Calculated properties

Calculations on tetragonal ordered Mg<sub>0.25</sub>Cd<sub>0.5</sub>Zn<sub>0.25</sub>Te (I-4) with r²SCAN+rVV10 yield an enthalpy of formation of -0.64 eV/atom. When TaGe2 (P6222) is measured, the volume is 15.79 Å³/atom (diffraction). With DFT-LDA, we obtain for TaGe2 (P6222) a mean atomic volume of 15.5 Å^3/atom. With a learned potential, on slabs that it relaxed and DFT didn't, we obtain for orthorhombic CoCs<sub>2</sub>O<sub>3</sub> (Cmce) a ⟨γ⟩_Wulff (MLIP-relaxed slabs, not DFT-relaxed) of 0.29 J/m2, a Wulff area fraction of the main facet family from slabs relaxed with a machine-learning potential but not with DFT of 42 %, a flatness of the Wulff construction from slabs optimized with a machine-learned interatomic potential and not with DFT of 1.42, a Wulff shape elongation (MLIP-relaxed slabs, no DFT relaxation) of 1.27 and a Wulff shape sphericity (MLIP-relaxed slabs, no DFT relaxation) of 0.84. Calculations on the (201) surface of Rb16Hg7MnF32 (P4/mmm) with r²SCAN yield a surface energy γ of 0.28 J/m2. Calculations on a (100)-oriented cubic CdLu<sub>2</sub>O<sub>4</sub> surface (Fd-3m) with r²SCAN yield an E<sub>vac</sub> − E<sub>VBM</sub> of 4.92 eV. Calculations on orthorhombic BaCoNd<sub>2</sub>O<sub>5</sub> (Immm) with HSE06, on the structure from r²SCAN, of the electrons alone, at long wavelengths yield a double refraction of 0.029 and a RI of 2.060. Calculations on orthorhombic NiSnY (Pnma) with r²SCAN+rVV10 yield a ρ of 7.37 g/cm³, a decomposition energy (negative if stable) of -41 meV per atom, an E<sub>coh</sub> of 4.97 eV/atom and a density of states at the Fermi level of 0.53 per eV per atom. Calculations on hexagonal ordered Mg<sub>7</sub>Ga<sub>0.5</sub>Al<sub>0.5</sub> (P-6m2) with r²SCAN yield a magnetic moment per atom of 0.00 μB per atom. With r²SCAN+rVV10, we obtain for a (001)-oriented orthorhombic CdCu<sub>2</sub>S<sub>2</sub>SnTe<sub>2</sub> surface (Fmm2) a surface energy γ of 0.43 J/m2. Calculations on orthorhombic PtSi<sub>2</sub>Sr (Cmcm) with r²SCAN+rVV10 yield a ρ of 7.10 g/cm³, a decomposition energy (negative if stable) of 8 meV per atom, an E<sub>coh</sub> of 5.26 eV/atom and a density of states at the Fermi level of 0.39 per eV per atom. With r²SCANh, we obtain for tetragonal BaTe<sub>3</sub> (P-42<sub>1</sub>m) a calculated band gap of 1.61 eV. With r²SCAN+rVV10, we obtain for orthorhombic CeNi (Cmcm) (remark: the magnetic order is undecided) a magnetic moment per atom of 0.41 μB per atom. With r²SCAN, we obtain for a (0001)-oriented rhombohedral Cu<sub>4</sub>NaSb<sub>2</sub> surface (R-3m) a surface energy γ of 0.35 J/m2. With HSE, we obtain for NaIn7Te4Se16 (I-4) a calculated band gap of 0.00 eV. Experiment gives SiSr2 (Pnma) a volume of 33.35 Å³/atom (diffraction). With HSE, we obtain for cubic SiSr<sub>2</sub> (Fm-3m) a mean atomic volume of 37.0 Å^3/atom. Calculations on hexagonal GaNa<sub>3</sub>P<sub>4</sub>Sr<sub>3</sub> (P6<sub>3</sub>mc) with an optimally tuned hybrid with spin-orbit coupling yield a calculated band gap of 1.67 eV.